Simulation summary

Within r2SCAN, orthorhombic InRhVO<sub>6</sub> (Cmcm) (remark: the magnetic order is undecided) is found to have a largest atomic moment of 0.40 μB, a magnetisation of 0.04 T, a size of the spin polarisation at Fermi level of 47 % and a lead of parallel spins over the best other order of 0.0 meV per magnetic atom. As measured, CrVO4 (Cmcm) has an ordered moment of 2.1 μB (powder, for Cr, 4.2 K, low-resolution neutron diffraction). Within r2SCAN+U, monoclinic chromium(III) vanadate (Cc) is found to have a largest atomic moment of 2.34 μB, a magnetisation of 0.58 T and a lead of parallel spins over the best other order of 7 meV per magnetic atom.